formula & symmetry & method & remark & average volume per atom [Å³/atom] & experiment \\
\hline
Al$_{2}$K$_{2}$As$_{2}$O & P$\bar{1}$, No. 2 & PBEsol & - & 22.2 & - \\
Au$_{3}$Pd$_{2}$CuCa$_{6}$ & Cmmm, No. 65 & SevenNet-0 (machine-learned potential) & - & 23.4 & - \\
CoLaC$_{2}$ & Amm2, No. 38 & r2SCAN+rVV10 & - & 13.5 & - \\
InHf$_{2}$B$_{2}$ & Cmmm, No. 65 & PBEsol & - & 14.5 & - \\
ZnLiRbO$_{2}$ & C2/m, No. 12 & PBEsol & - & 13.5 & - \\
Ga$_{6}$NP$_{3}$As$_{2}$ & Pm, No. 6 & PBEsol & - & 19.3 & - \\
Fr2TlRhF6 & Fm-3m & r²SCAN & - & 20.1 & - \\
silver nitrate & P2$_{1}$2$_{1}$2, No. 18 & LDA & doubtful: it relaxed to a cell whose proportions differ from the given one's by over 8% & 11.9 & AgNO3 (Pbca): volume = 12.97 Å³/atom (diffraction) \\
Sb3As5Se12 & Pm & rev-vdW-DF2 & - & 25.6 & - \\
W$_{2}$Cr$_{2}$Nb & Cm, No. 8 & r²SCAN & - & 14.6 & - \\
MgAgSr$_{6}$ & Fmmm, No. 69 & PBEsol & doubtful: it relaxed to a cell whose proportions differ from the given one's by over 8% & 41.6 & - \\
PbSnMnZr$_{6}$ & P$\bar{6}$, No. 174 & r2SCAN+rVV10 & - & 21.6 & - \\